When CoRu₂Sb (space group Fm-3m) is calculated with optB88-vdW+SOC, the electronic density of states near the Fermi level (within about 0.2 eV) is 1.057 states/eV per atom, the highest spin moment of any atom is 1.609 Bohr magnetons and the maximum absolute site-resolved orbital moment m_orb is 0.131 Bohr magnetons.

We ran DFT (PBEsol) on Y₂CoNi₄Si₃ (space group P-4m2) (external pressure of 2 GPa) and found that its electronic density of states near the Fermi level (within about 0.2 eV) is 0.825 states/eV per atom, its spin polarisation in the vicinity of the Fermi level is -20.68 %, its highest spin moment of any atom is 1.463 Bohr magnetons, its E_MAE (easy axis > 0) is -0.040 meV atom⁻¹, its uniaxial magnetocrystalline anisotropy constant K_u (positive for easy axis) is -0.456 MJ/m³ and its M_orb for the most magnetic atomic species is 0.100 Bohr magnetons.

We ran r2SCAN+SOC on Zr3W2 (space group I4/mmm) and found that its electronic density of states near the Fermi level (within about 0.2 eV) is 1.394 states/eV per atom.

We ran DFT (PBEsol) on Cu2MnGeS4 (space group I-42m) (+2% biaxial strain in the (001) plane, other dimensions held) and found that its electronic density of states near the Fermi level (within about 0.2 eV) is 0.092 states/eV per atom, its spin polarisation in the vicinity of the Fermi level is 8.15 %, its highest spin moment of any atom is 4.021 Bohr magnetons, its total energy per atom referenced to zero strain is 7.462 meV atom⁻¹ and its mean biaxial stress (tension positive) is 3.292 GPa. Experiment gives unstrained Cu2MnGeS4 (Pmn21) an ordered moment of 4.3 μB (for Mn, neutron diffraction).

When Ta₃Ir₂PdGaAlIn (space group Pm) (under uniaxial strain of +1.5% in the [001] direction) is calculated with DFT-LDA, the electronic density of states near the Fermi level (within about 0.2 eV) is 0.457 states/eV per atom.

When CaFePdGe₂ (space group I-4m2) is calculated with HSE06 hybrid DFT (remark: not the ground state), the electronic density of states near the Fermi level (within about 0.2 eV) is 0.316 states/eV per atom, the spin polarisation in the vicinity of the Fermi level is 10.28 % and the highest spin moment of any atom is 3.271 Bohr magnetons.

When CsEuTe₂ (space group P6₃/mmc) (under uniaxial strain of +1.2% in the [0001] direction) is calculated with DFT (PBEsol), the electronic density of states near the Fermi level (within about 0.2 eV) is 1.358 states/eV per atom, the spin polarisation in the vicinity of the Fermi level is 82.03 %, the highest spin moment of any atom is 6.352 Bohr magnetons, the total energy per atom referenced to zero strain is 0.460 meV atom⁻¹ and the uniaxial stress (tension positive) is 0.305 GPa.

When TaNi (space group Pm-3m) is calculated with SG4, the electronic density of states near the Fermi level (within about 0.2 eV) is 1.329 states/eV per atom.

We ran DFT (PBEsol) on Y₄Zn₃Ga (space group R-3m) (external pressure of 2 GPa) and found that its electronic density of states near the Fermi level (within about 0.2 eV) is 0.956 states/eV per atom.

We ran DFT-LDA on Ti₄MoGeSi₂ (space group Imm2) ((001) in-plane biaxial strain of -1.2%) and found that its electronic density of states near the Fermi level (within about 0.2 eV) is 0.656 states/eV per atom.

We ran HSE06 hybrid DFT on NbCoSe₂ (space group P-4m2) ((001) in-plane biaxial strain of +1.2%) and found that its electronic density of states near the Fermi level (within about 0.2 eV) is 0.317 states/eV per atom, its spin polarisation in the vicinity of the Fermi level is 43.95 % and its highest spin moment of any atom is 1.879 Bohr magnetons.

When CaMn₂Sb₂ (space group P-3m1) (cell parameters taken from CaMn₂Bi₂) is calculated with N12 (remark: doubtful: it relaxed to a cell whose proportions differ from the given one's by over 8%), the electronic density of states near the Fermi level (within about 0.2 eV) is 1.204 states/eV per atom, the spin polarisation in the vicinity of the Fermi level is -33.17 % and the highest spin moment of any atom is 2.791 Bohr magnetons. Experiment gives CaMn2Sb2 (P-3m1) an ordered moment of 3.38 μB (for Mn, by neutron diffraction, on a powder, where another study found 2.8 μB).